orthorhombic Cd2TeSe (Pmc2_1, #26) | r²SCAN+rVV10 | computed E_gap 1.02 eV
trigonal Au2RuMoO6 (P3, #143) | r²SCAN+U | computed E_gap 0.00 eV
orthorhombic Co4Rh3Pt (Fmm2, #42) | r2SCAN meta-GGA | computed E_gap 0.00 eV
BaAgNiMn3F11 (R3c) | r2SCAN meta-GGA | computed E_gap 1.87 eV
rhombohedral SnBi2 (R-3m, #166) | r²SCAN+rVV10 | computed E_gap 0.00 eV
monoclinic MnCo2As2 (P2_1/m, #11) | r²SCAN+rVV10 | computed E_gap 0.00 eV
tetragonal Nb2MnB2 (P4/mbm, #127) | DFT (PBEsol) | computed E_gap 0.00 eV
monoclinic Y2CuHfO6 (P2_1/c, #14) | r2SCAN meta-GGA | computed E_gap 1.46 eV
orthorhombic dicalcium silicide | HSE06 hybrid DFT | computed E_gap 0.71 eV; vs observed: band gap 0.9 eV (298 K, from conductivity slope or optical absorption edge, not stated which)
Cu2Sb-type diiron arsenide | OFR2 | computed E_gap 0.00 eV; vs observed: band gap 0 eV (metallic, no gap)
monoclinic Bi2IrO7 (C2/c, #15) | r²SCAN+rVV10 | computed E_gap 0.00 eV
cubic magnesium monosulfide (F-43m, #216) | DD-RSH-CAM | computed E_gap 5.60 eV
orthorhombic SnMo2O7 (Pnna, #52) | r²SCAN+rVV10 | computed E_gap 0.00 eV
orthorhombic ThCo2Tl (Pmma, #51) | r2SCAN meta-GGA | computed E_gap 0.00 eV
CdTeO3 (Pnma) | r²SCAN+rVV10 | computed E_gap 3.27 eV; vs observed: CdTeO3 (phase not stated): band gap 3.9 eV (direct)
monoclinic PdTe2O5 (C2/c, #15) | HSE06+D3 | computed E_gap 2.66 eV
LiHoCdP2 (P-3m1) | r2SCAN meta-GGA (remark: 4f levels left out) | computed E_gap 0.00 eV
rhombohedral Mg3SbP (R-3, #148) | r²SCAN+rVV10 | computed E_gap 1.08 eV
Ag2HfSiO5 (P21/c) | r²SCAN+rVV10 | computed E_gap 1.81 eV
α-Sr2CrO4 (I4/mmm) | r²SCANh | computed E_gap 1.31 eV; vs observed: Sr2CrO4 (I4/mmm): band gap 0.3 eV (film, in-plane optical conductivity)
monoclinic RbSc(CO3)2 (C2/c, #15) | HSE06 hybrid DFT | computed E_gap 5.71 eV
triclinic phosphoryl nitride (P1, #1) | DD-r²SCANH | computed E_gap 7.06 eV
tetragonal MgSnO (I4/mmm, #139) | r²SCAN+rVV10 | computed E_gap 0.00 eV
majindeite (Mg2Mo3O8) | HSE06 hybrid DFT | computed E_gap 3.04 eV
triclinic Ag4RuO5 (P-1, #2) | r2SCAN meta-GGA | computed E_gap 0.00 eV
orthorhombic zinc titanium nitride (Pmc2_1, #26) | r2SCAN meta-GGA | computed E_gap 2.55 eV
AgTiVO5 (P21/c) | r2SCAN meta-GGA | computed E_gap 1.92 eV
TiSn3Sb5 (P2221), no spin | r²SCAN+rVV10 | computed E_gap 0.00 eV
hexagonal Sn4Si (P-6m2, #187) | r2SCAN meta-GGA | computed E_gap 0.65 eV
orthorhombic MnFeSiO4 (Pnma, #62) | r2SCAN meta-GGA | computed E_gap 1.01 eV
tetragonal Ag2PdAl (I4/mmm, #139) | r2SCAN meta-GGA | computed E_gap 0.00 eV
tetragonal Na3(ClO4)(O2) (P-42m, #111) | HSE06 hybrid DFT | computed E_gap 3.11 eV